DFT results

Compound	Symmetry	System	Method	Remark	Result	measured
MnSe	Cmc21	-	vdW-DF-C09	-	mean atomic volume 23.6 Å³ per atom	MnSe (P63mc): volume = 24.70 Å³/atom (diffraction)
monoclinic CoAgTe4	P2/m	at 1 GPa	PBEsol	-	mean atomic volume 23.5 Å³ per atom	-
cubic Mn3Ir	Pm-3m	-	PET-OMat-S (machine-learned potential)	-	mean atomic volume 12.6 Å³ per atom	-
fluorite thorium dioxide	-	at 12 GPa	r²SCAN	-	mean atomic volume 13.9 Å³ per atom	ThO2 (Fm-3m) at ambient pressure: volume = 14.63 Å³/atom (diffraction)
tetragonal YZn6Sb	P4/mmm	on the lattice of YPd6Sb	HSE06	-	electronic density of states near the Fermi level (within about 0.2 eV) 0.391 states/eV per atom	-
spinel nickel germanate	-	+2% biaxial strain in the (001) plane	PBEsol	-	wavenumber of the lowest-lying optical phonon at the Brillouin zone centre (negative if imaginary) 147.4 cm-1	-
β-MgAgSb	P4/nmm	+2.25% biaxial strain in the (100) plane	r²SCAN	without LO-TO splitting	highest optical phonon frequency at Γ 188 cm-1	-
monoclinic MgBe2ZnSeS3	Cm	-	r2SCAN+D3(BJ)-ATM	-	E_f -1.18 eV/atom	-
tetragonal CaZn3Ga	I4mm	-	PET-OMat-S (machine-learned potential)	-	Voigt–Reuss–Hill shear modulus 19.83 GPa; VRH-averaged elastic modulus E 53.17 GPa; elastic modulus C11 79.62 GPa; elastic modulus C12 37.54 GPa; elastic modulus C13 47.37 GPa; elastic modulus C33 77.36 GPa	-
tetragonal Cd4S3Se	I4/mmm	-	HSE06	-	calculated Eg 0.84 eV	-
stannite-type Cu2HgGeS4	-	+3.38% shear strain between [001] and [110]	AM05	-	wavenumber of the lowest-lying optical phonon at the Brillouin zone centre (negative if imaginary) 37.99 cm-1	-
tetragonal Sr3PbO4	I4mm	-	SCAN	doubtful: it includes the strain energy of another functional's geometry	enthalpy of mixing ΔH_mix from the P4/nmm end members PbO and SrO -15.33 meV/atom	-
Nb2GaSb3	P-4m2	-	PET-OMAD-S (machine-learned potential)	-	Voigt–Reuss–Hill shear modulus 71.23 GPa; VRH-averaged elastic modulus E 177.9 GPa; elastic modulus C11 172.6 GPa; elastic modulus C12 99.71 GPa; elastic modulus C13 70.10 GPa; elastic modulus C33 241.1 GPa	-
LaNiCuSi	P63mc	-	MGGAC	-	electronic density of states near the Fermi level (within about 0.2 eV) 0.645 states/eV per atom	-
orthorhombic Al5SbAs4	Immm	-	SevenNet-0 (machine-learned potential)	-	Voigt–Reuss–Hill shear modulus 31.14 GPa; VRH-averaged elastic modulus E 81.51 GPa; νH 0.309; vL (polycrystal) 4.897 km/s; transverse wave speed cT in a polycrystalline solid 2.576 km/s; Debye temperature from elastic wave velocities 317.6 K	-
monoclinic ZrSnPtSe6	Cm	-	r2SCAN+D3(BJ)	-	mean bond length between the Zr site and its 6 nearest neighbours 2.696 angstrom	-
rhombohedral NaYS2 (sodium yttrium sulfide)	R-3m	-	r²SCAN	-	average κL at 300 K 4.994 W/m·K; κL (⊥ c, 300 K) 6.272 W/m·K; κL along the c axis at 300 K 2.437 W/m·K; directionally averaged lattice thermal conductivity at 300 K without isotope scattering 5.013 W/m·K	-
triclinic SrCaSb4	P-1	+1% biaxial strain in the (001) plane	r2SCAN+rVV10	-	mean atomic volume 30.7 Å³ per atom	-
rhombohedral WV2C2	R-3m	-	vdW-DF3-opt1	-	mean atomic volume 10.6 Å³ per atom	-
MgPtAl5	P4/mmm	-	MACE-MPA-0 (machine-learned potential)	-	E_f -0.36 eV/atom	-
orthorhombic CaCu2	Imma	on the lattice of CaAu2	PET-OMat-S (machine-learned potential)	-	wavenumber of the lowest-lying optical phonon at the Brillouin zone centre (negative if imaginary) -42.88 cm-1	-
tetragonal YRu2GeSi	I4mm	-	r²SCAN	-	wavenumber of the lowest-lying optical phonon at the Brillouin zone centre (negative if imaginary) 126.1 cm-1	-
triclinic CaCd2Al2Se6	P1	on the lattice of CaMg2Al2Se6	MS1	-	calculated Eg 2.28 eV	-
rhombohedral HfGeS2	R-3m	-	PBEsol	-	directionally averaged resistivity–mean free path product 13.45 10⁻¹⁶ Ω m²; (ρλ)_ab 11.46 10⁻¹⁶ Ω m²; ρλ along the c-axis 20.62 10⁻¹⁶ Ω m²; νH 0.325	-
HfAu4	I4/m	+1% uniaxial strain along [001]	PET-OMat-S (machine-learned potential)	-	mean atomic volume 18.2 Å³ per atom	-
tetragonal Cs2Sr2PAs	P4mm	-	sX-LDA	-	calculated Eg^dir 1.395 eV	-
Mg3Hg3S4Se2	P4mm	-	PET-OMat-S (machine-learned potential)	-	bulk modulus 58 GPa	-
orthorhombic Mn3CoB2	Fmm2	-	r²SCAN	-	net magnetic moment μ 1.30 Bohr magnetons per atom	-
MgTe	R-3m	+1% biaxial strain in the (0001) plane, other dimensions held	HSE06+D3(BJ)	-	wavenumber of the lowest-lying optical phonon at the Brillouin zone centre (negative if imaginary) 63.54 cm-1	-
TaW2B6	R-3m	-	mBEEF	-	electronic density of states near the Fermi level (within about 0.2 eV) 0.297 states/eV per atom	-
trigonal Bi2O2S (bismuth oxysulfide)	P-3m1	+2% biaxial strain in the (0001) plane	PET-OMat-S (machine-learned potential)	-	mean atomic volume 19.2 Å³ per atom	-
CsRbOsO2F4	Cm	-1.5% biaxial strain in the (001) plane	SevenNet-l3i5 (machine-learned potential)	-	E(ε) − E(0) 1.004 meV/atom; mean in-plane normal stress in the tension-positive convention -0.572 GPa	-